Calculated properties

Calculations on CeIrAs (space group P63/mmc) with PET-OMat-S (machine-learned potential) (remark: without LO-TO splitting) yield a top zone-centre optical mode of 228 cm^-1.
With DFT (PBE), we obtain for Pb6SeTe5 (space group P2/m) a volume of 34.5 Å³/atom.
With SevenNet-l3i5 (machine-learned potential), we obtain for Pb2ZrNbO6 (space group I4mm) a formation energy per atom of -2.16 eV per atom.
With PET-OMat-S (machine-learned potential), we obtain for TiSiC2 (space group P3m1) a bulk modulus K of 175 GPa.
Calculations on face-centered cubic Au with BLYP yield a volume of 19.0 Å³/atom. In the lab, it shows a volume of 16.96 Å³/atom (diffraction).
Calculations on CdMnSe2 (space group R-3m) with RPBE yield a net spin moment of 0.00 μ_B/atom.
Calculations on IrCo3GeSi3 (space group R3) (7.5 GPa) with DFT (PBE) yield a relative volume change of -3.221 %.
Calculations on Li2Bi2SO3 (space group Imm2) with PBE+D3(BJ) yield a reciprocal of the direction-averaged inverse hole effective mass of 0.929 m0.